Computed values

At the HSE06 level, BaBePH [No. 156] shows a C44 of 53.79 GPa, a ν (Hill average) of 0.198, a longitudinal sound speed in the polycrystalline material of 5.374 km/s, a polycrystalline shear wave velocity of 3.296 km/s and a Debye temperature ΘD from the average sound velocity of 420.1 K.
At the PBEsol level, Ba2La2CoTe2O12 [No. 148] shows a C44 of 48.49 GPa, a largest atomic spin magnetic moment of 2.496 μ_B, a ν (Hill average) of 0.319, a longitudinal sound speed in the polycrystalline material of 4.908 km/s, a polycrystalline shear wave velocity of 2.531 km/s and a Debye temperature ΘD from the average sound velocity of 354.3 K. Measurements on it find an ordered moment of 0.63 μB (for Co, 1.6 K, powder neutron diffraction).
According to MACE-MPA-0 (machine-learned potential), Ca4Ag2Ga [R-3m] has a C44 of 16.85 GPa, a ν (Hill average) of 0.257, a longitudinal sound speed in the polycrystalline material of 3.645 km/s, a polycrystalline shear wave velocity of 2.085 km/s and a Debye temperature ΘD from the average sound velocity of 225.1 K.
According to PET-OMAD-S (machine-learned potential), ZrTiSi (zirconium titanium silicide) [No. 139] has a C44 of 73.16 GPa and a ν (Hill average) of 0.279.
At the r2SCAN level, MgSc2Se4 [P-42m] shows a C44 of 15.44 GPa, a ν (Hill average) of 0.334, a longitudinal sound speed in the polycrystalline material of 3.560 km/s, a polycrystalline shear wave velocity of 1.777 km/s and a Debye temperature ΘD from the average sound velocity of 192.4 K.
At the PET-MAD-S 1.6 (machine-learned potential) level, Sn4GeTe5 [R-3m] shows a C44 of 37.89 GPa, a ν (Hill average) of 0.254, a longitudinal sound speed in the polycrystalline material of 3.323 km/s, a polycrystalline shear wave velocity of 1.909 km/s and a Debye temperature ΘD from the average sound velocity of 200.2 K. Experiment gives Sn0.8Ge0.2Te (alloy, NaCl type, Fm-3m) a Debye temperature of 130 K (powder, effective value for Sn atoms, cubic phase, p-type, Mössbauer recoilless fraction).
At the SevenNet-0+D3(BJ) (machine-learned potential) level, Mg2HfTiO6 [R3] shows a C44 of 75.18 GPa, a highest phonon frequency at q = 0 for the cell used in the calculation of 751.4 cm-1, a ν (Hill average) of 0.302, a longitudinal sound speed in the polycrystalline material of 6.895 km/s, a polycrystalline shear wave velocity of 3.671 km/s and a Debye temperature ΘD from the average sound velocity of 551.9 K.
At the PET-OMat-S (machine-learned potential) level, ScPd2Ga [P63/mmc] shows a C44 of 25.23 GPa, a ν (Hill average) of 0.364, a longitudinal sound speed in the polycrystalline material of 4.555 km/s, a polycrystalline shear wave velocity of 2.109 km/s and a Debye temperature ΘD from the average sound velocity of 272.7 K.
According to MACE-MPA-0 (machine-learned potential), Nb4CrN5 [I4/m] has a C44 of 16.32 GPa, a ν (Hill average) of 0.418, a longitudinal sound speed in the polycrystalline material of 6.520 km/s, a polycrystalline shear wave velocity of 2.441 km/s and a Debye temperature ΘD from the average sound velocity of 374.8 K.
At the PET-MAD-S 1.6 (machine-learned potential) level, Y4PtZn2Al [R-3m] shows a C44 of 32.60 GPa, a ν (Hill average) of 0.294, a longitudinal sound speed in the polycrystalline material of 4.168 km/s, a polycrystalline shear wave velocity of 2.250 km/s and a Debye temperature ΘD from the average sound velocity of 265.6 K.
At the SevenNet-l3i5 (machine-learned potential) level, SrAu2Ag2 [I4/mmm] shows a C44 of 20.82 GPa, a ν (Hill average) of 0.384, a longitudinal sound speed in the polycrystalline material of 3.020 km/s, a polycrystalline shear wave velocity of 1.311 km/s and a Debye temperature ΘD from the average sound velocity of 154.2 K.
According to MACE-MPA-0 (machine-learned potential), LaZn3Ge (lanthanum zinc germanide) [No. 42] has a C44 of 50.44 GPa, a ν (Hill average) of 0.274, a longitudinal sound speed in the polycrystalline material of 4.330 km/s, a polycrystalline shear wave velocity of 2.417 km/s and a Debye temperature ΘD from the average sound velocity of 295.6 K.
According to PBEsol, intermetallic HfRhCuZn [No. 216] has a C44 of 52.62 GPa and a ν (Hill average) of 0.425.
At the PET-OMat-S (machine-learned potential) level, intermetallic Fe4Co3Ni9 [No. 166] shows a C44 of 82.30 GPa and a ν (Hill average) of 0.265.
At the PET-OMat-S (machine-learned potential) level, CaLaCo4As4 (calcium lanthanum cobalt arsenide) [No. 123] shows a C44 of 48.45 GPa, a ν (Hill average) of 0.286, a longitudinal sound speed in the polycrystalline material of 4.537 km/s, a polycrystalline shear wave velocity of 2.486 km/s and a Debye temperature ΘD from the average sound velocity of 320.8 K.
At the MEAM (force field) level, intermetallic FeCo3Ni12 [No. 123] shows a C44 of 123.1 GPa and a ν (Hill average) of 0.292.
At the PET-OMat-S (machine-learned potential) level, Y4Ag3Zn [P4/mmm] shows a C44 of 33.25 GPa, a ν (Hill average) of 0.298, a longitudinal sound speed in the polycrystalline material of 3.956 km/s, a polycrystalline shear wave velocity of 2.120 km/s and a Debye temperature ΘD from the average sound velocity of 244.9 K.
According to SevenNet-0 (machine-learned potential), ScZrSe3 (scandium zirconium selenide) [No. 188] has a C44 of 22.66 GPa, a ν (Hill average) of 0.195, a longitudinal sound speed in the polycrystalline material of 3.447 km/s, a polycrystalline shear wave velocity of 2.121 km/s and a Debye temperature ΘD from the average sound velocity of 239.1 K.
At the Stillinger-Weber (force field) level, Hg2SSe [No. 122] shows a C44 of 25.84 GPa, a ν (Hill average) of 0.340, a longitudinal sound speed in the polycrystalline material of 3.313 km/s, a polycrystalline shear wave velocity of 1.632 km/s and a Debye temperature ΘD from the average sound velocity of 182.8 K.
At the PET-OMAD-S (machine-learned potential) level, TiRh8 [I4/mmm] shows a C44 of 189.3 GPa, a ν (Hill average) of 0.253, a longitudinal sound speed in the polycrystalline material of 6.265 km/s, a polycrystalline shear wave velocity of 3.604 km/s and a Debye temperature ΘD from the average sound velocity of 499.3 K.
At the SevenNet-0 (machine-learned potential) level, ZrCoBC [P4/nmm] shows a C44 of 48.33 GPa, a ν (Hill average) of 0.364, a longitudinal sound speed in the polycrystalline material of 6.931 km/s, a polycrystalline shear wave velocity of 3.205 km/s and a Debye temperature ΘD from the average sound velocity of 486.0 K.
At the SevenNet-0 (machine-learned potential) level, Ba2AuSb (barium gold antimonide) [No. 123] shows a C44 of 8.29 GPa and a ν (Hill average) of 0.361.
At the PET-OMAD-S (machine-learned potential) level, Zr2Rh2Au [P4/mbm] shows a C44 of 59.36 GPa, a ν (Hill average) of 0.357, a longitudinal sound speed in the polycrystalline material of 4.604 km/s, a polycrystalline shear wave velocity of 2.170 km/s and a Debye temperature ΘD from the average sound velocity of 280.3 K.
At the PET-OMat-S (machine-learned potential) level, intermetallic Ca6PdBi2 [No. 189] shows a C44 of 19.87 GPa, a ν (Hill average) of 0.257, a longitudinal sound speed in the polycrystalline material of 3.562 km/s, a polycrystalline shear wave velocity of 2.038 km/s and a Debye temperature ΘD from the average sound velocity of 213.0 K.
At the EAM (force field) level, intermetallic MoFe4 [No. 87] shows a C44 of 112.4 GPa, a ν (Hill average) of 0.304, a longitudinal sound speed in the polycrystalline material of 5.878 km/s, a polycrystalline shear wave velocity of 3.121 km/s and a Debye temperature ΘD from the average sound velocity of 448.5 K.
At the PET-OMAD-S (machine-learned potential) level, intermetallic RhPt2Al3 [No. 123] shows a C44 of 86.07 GPa, a ν (Hill average) of 0.384, a longitudinal sound speed in the polycrystalline material of 4.697 km/s, a polycrystalline shear wave velocity of 2.037 km/s and a Debye temperature ΘD from the average sound velocity of 284.9 K.
At the PET-MAD-S 1.6 (machine-learned potential) level, intermetallic Pt2ZnGa2 [No. 164] shows a C44 of 52.79 GPa and a ν (Hill average) of 0.344.
According to SevenNet-l3i5 (machine-learned potential), intermetallic Rh2ZnIn2 [No. 127] has a C44 of 35.36 GPa, a ν (Hill average) of 0.429, a longitudinal sound speed in the polycrystalline material of 3.913 km/s, a polycrystalline shear wave velocity of 1.380 km/s and a Debye temperature ΘD from the average sound velocity of 178.7 K.
According to PBEsol, tetragonal AgInSe2 has a C44 of 20.03 GPa, a ν (Hill average) of 0.378, a longitudinal sound speed in the polycrystalline material of 3.558 km/s, a polycrystalline shear wave velocity of 1.576 km/s and a Debye temperature ΘD from the average sound velocity of 175.8 K. In the lab, AgInSe2 (I-42d) shows a longitudinal speed of sound of 3.296 km/s (tetragonal chalcopyrite, ceramic, ultrasonic resonance interference), a transverse speed of sound of 1.515 km/s (tetragonal chalcopyrite, ceramic, ultrasonic resonance interference) and a Debye temperature of 138 K (chalcopyrite, single crystal).
According to MEAM (force field), intermetallic Zr8Cu [No. 139] has a C44 of 53.87 GPa, a ν (Hill average) of 0.328, a longitudinal sound speed in the polycrystalline material of 4.688 km/s, a polycrystalline shear wave velocity of 2.370 km/s and a Debye temperature ΘD from the average sound velocity of 282.7 K.
According to EAM (force field), intermetallic FePt4 [No. 87] has a C44 of 98.99 GPa, a ν (Hill average) of 0.379, a longitudinal sound speed in the polycrystalline material of 4.404 km/s, a polycrystalline shear wave velocity of 1.944 km/s and a Debye temperature ΘD from the average sound velocity of 270.4 K.
According to PET-OMAD-S (machine-learned potential), Zr2Ta3C5 (zirconium tantalum carbide) [No. 166] has a C44 of 204.7 GPa and a ν (Hill average) of 0.244.